Simulation summary

| Formula | Space group | System | measured | Theory | Volume [Å3/atom] |
|---|---|---|---|---|---|
| In3Ga2AsSb4 | R3m | - | - | PBEsol | 30.9 |
| hexagonal diamond Si | P6_3/mmc | -1.5% biaxial strain in the (0001) plane | unstrained Si (Fd-3m): volume 20.02 Å³/atom (300 K, diffraction) | PBEsol | 19.6 |
| TiRu3Al2 | Cmmm | - | - | BEEF-vdW | 14.0 |
| AgF2 | P2_1/c | - | AgF2 (Pbca): volume 13.80 Å³/atom (diffraction) | PET-OMat-S (machine-learned potential) | 15.9 |
| ordered Cd0.25Hg0.5Zn0.25Te | Pmm2 | - | - | HSE06 | 33.6 |
| ordered Zr0.5Ti0.5PtSi | P-4m2 | - | - | r2SCAN | 17.9 |
| Li2PbSSe2 | Cmc2_1 | - | - | PBE0-1/3 | 25.2 |
| Bi4Sb2S3 | P-3m1 | +1.5% biaxial strain in the (0001) plane | - | HSE06+D3 | 28.9 |
| AcCuTeO6 | P312 | - | - | HSE06 | 13.8 |
| Ga2NSb | Pmc2_1 | -2.4% uniaxial strain along [100] | - | optPBE-vdW | 19.5 |
| YIn2Al | P4/mmm | - | - | PBEsol | 22.1 |
| SnO2 | Pbca | +1% biaxial strain in the (001) plane | unstrained SnO2 (P42/mnm): volume 11.92 Å³/atom (diffraction) | rigid-ion Morse (force field) | 11.6 |
| Ti6AgAu | Pm-3 | - | - | PBEsol | 16.1 |
| TiNbVW | F-43m | - | - | mBEEF | 15.5 |
| KLaS2 | R-3m | -3% uniaxial strain along [1-100] | unstrained KLaS2 (R-3m): volume 28.79 Å³/atom (300 K, diffraction) | r2SCAN | 28.8 |
| ordered Cd0.25Mg0.75Se | Pmm2 | - | - | SG4 | 26.6 |